DFT results

Sc2TiN3 (P-3m1, #164) by HSE06 hybrid DFT => DOS within ~0.2 eV of EF 0.167 states/eV per atom
Li2MgCdSb2 (P-4m2, #115) by MACE-MPA-0+D3(BJ) (machine-learned potential) => softest optical mode frequency at q = 0 (negative if unstable) 47.45 cm⁻¹
YbPt5 (P6/mmm, #191), +2.4% uniaxial strain parallel to [0001] by MACE-MPA-0 (machine-learned potential) => atomic volume 18.6 Å3/atom
Pb3V2O7 (I4/mmm, #139) by r2SCAN meta-GGA => atomic volume 12.9 Å3/atom
gupeiite (Fe3Si), -1.2% uniaxial strain parallel to [001] by HSE06 hybrid DFT => total magnetic moment per atom 2.05 μ_B/atom; vs measured: unstrained Fe3Si (Fm-3m): saturation moment per atom 1.2 μB (saturation magnetization)
Rb2KAg3Sb2 (R-3m, #166) by r2SCAN meta-GGA => a-axis lattice constant 6.355 Å, unit cell dimension c 22.91 Å, crystal density 4.830 g/cc, nearest-neighbor distance averaged over all atoms 3.122 Å
Rb2RuI6 (Fm-3m, #225) by r2SCAN meta-GGA => largest atomic spin magnetic moment 1.449 Bohr magnetons
MoCo2Pt (I4/mmm, #139) by MACE-MPA-0 (machine-learned potential) => atomic volume 13.0 Å3/atom